SnAg₂CaSe₄ [I-4]
functional: TASK
theoretical energy band gap: 1.6 eV

VWS2Te2 [P-6m2]
functional: HLE17
net spin moment: 0.2 μB per atom

MoTaS2Se2 [P-6m2]
functional: rVV10
remark: without LO-TO splitting
ω_max(Γ): 377 cm^-1

ordered Ba₂.₅Ca₁.₅Cd [P1]
functional: MACE-MPA-0 (machine-learned potential)
aggregate shear-wave velocity VS: 1.361 km s⁻¹
ΘD (elastic): 125.5 K

AlIn₂ScN₄ [R-3m]
functional: PET-OMat-S (machine-learned potential)
atomic volume: 12 Å³ per atom

TiV2SiC4 [Pmm2]
functional: r2SCAN
average distance between V and its 4 nearest neighbours: 1.942 Å

NiCuTa [P6₃/mmc]
functional: r2SCAN
density of electronic states g(E) within roughly 0.2 eV on either side of the Fermi level: 0.674 states/eV per atom
polarization-averaged intraband plasma energy: 5.042 eV
in-plane Drude plasma frequency: 4.055 eV
intraband plasma energy for polarisation parallel to the c axis: 6.586 eV
(ρλ)_avg over directions: 9.000 10⁻¹⁶ Ω m²
in-plane ρλ product: 11.98 10⁻¹⁶ Ω m²

ScRbSbH [P3m1]
functional: r2SCAN
E_f: -0.6 eV atom⁻¹

AgNi₇ [Fm-3m]
functional: r2SCAN
atomic volume: 11 Å³ per atom

NiSe (nickel monoselenide) [Fm-3m]
functional: LDA
atomic volume: 14 Å³ per atom
observed: NiSe (P63/mmc): volume 15.51 Å³/atom (diffraction)

Ba₂N₂Te [C2/m]
functional: HSE06
E_f: -1.0 eV atom⁻¹

AgAu₃Cs₄ [Pmm2]
functional: PBEsol
bulk elastic modulus: 14 GPa

WTaSe₃Te [P3m1], shear strain of +1.5% between the [0001] and [1-100] directions
functional: r²SCAN+D3(BJ)
lowest q = 0 optical phonon frequency ν_opt (minus sign if imaginary): 19.32 cm^-1

ordered MgIn₀.₅Ga₀.₅ [P4/mmm]
functional: HSE06
theoretical energy band gap: 0.0 eV

MoPt3 [Pmmn]
functional: PBEsol
atomic volume: 15 Å³ per atom

GaRuMg [Pmmm]
functional: HSE06
bulk elastic modulus: 110 GPa

Hg2Mg4SeTe5 [P3m1]
functional: PBEsol
atomic volume: 33 Å³ per atom

Ba₄N₂FBr [R-3m]
functional: PBEsol0
theoretical energy band gap: 2.5 eV

Hf2TaAl [P4/mmm]
functional: rev-vdW-DF2
E_f: -0.2 eV atom⁻¹

GaRh₂Mg [Fm-3m]
functional: HSE06
atomic volume: 14 Å³ per atom

Al₃Ga₄N₇ [R3m]
functional: r2SCAN
lowest q = 0 optical phonon frequency ν_opt (minus sign if imaginary): 75.89 cm^-1
κl,avg (300 K): 116.2 W/(m·K)
lattice contribution to the thermal conductivity normal to the c axis at 300 K: 143.0 W/(m·K)
lattice thermal conductivity κL along c at 300 K: 62.66 W/(m·K)
Tr(κL)/3 at 300 K with zero isotopic mass variance: 129.9 W/(m·K)

InAl3AsSb3 [P3m1]
functional: TASK
theoretical energy band gap: 0.7 eV

K2HfTeO6 [Fm-3m], +1.2% uniaxial strain along [001]
functional: PBEsol
remark: without LO-TO splitting
ω_max(Γ): 818 cm^-1

α-divanadium pentoxide, (100)-plane biaxial strain: +3%, cell clamped out of plane
functional: MS1
energy relative to the unstrained structure: 9.444 meV atom⁻¹
mean in-plane normal stress in the tension-positive convention: 3.831 GPa

Mo₂TiWC₄ [Pmm2]
functional: MS2
remark: doubtful: it includes the strain energy of another functional's geometry
E_f: -0.1 eV atom⁻¹

tetragonal barium tungsten oxide, shear strain of +1.2% between the [110] and [001] directions
functional: PBEsol
energy relative to the unstrained structure: 0.199 meV atom⁻¹
τ: 0.324 GPa

Au (gold), [001] axis strained by +3%, remaining dimensions unchanged
functional: WC
density of electronic states g(E) within roughly 0.2 eV on either side of the Fermi level: 0.294 states/eV per atom
average electron speed at the Fermi level: 13.13 10⁵ m/s
polarization-averaged intraband plasma energy: 8.739 eV
in-plane Drude plasma frequency: 8.741 eV
intraband plasma energy for polarisation parallel to the c axis: 8.736 eV
(ρλ)_avg over directions: 8.558 10⁻¹⁶ Ω m²
observed: unstrained Au (Fm-3m): plasma energy 8.83 eV (optical constants), plasma energy 9.03 eV (by Drude fit to optical constants), plasma energy 9.03 eV

ordered Sn₀.₆₂₅Si₀.₃₇₅ [Amm2]
functional: HSE06
E_f: 0.2 eV atom⁻¹

Cu2Ge4SbAs5 [Cm]
functional: PET-OMat-S (machine-learned potential)
bulk elastic modulus: 57 GPa

Pb3MgGeTe5 [R3m]
functional: PBEsol
remark: doubtful
CBM effective mass: 0.15 m₀

Sc3Cu2Zn [P4/mmm], +1% uniaxial strain along [110]
functional: r²SCAN+D3(BJ)-ATM
theoretical energy band gap: 0.0 eV

Zn₂CdMgS₄ [I-42m], -0.75% axial strain in the [110] direction
functional: PBEsol
lowest q = 0 optical phonon frequency ν_opt (minus sign if imaginary): 73.10 cm^-1
mean high-frequency relative permittivity: 5.591
long-wavelength refractive index n∞ averaged over polarisation directions: 2.365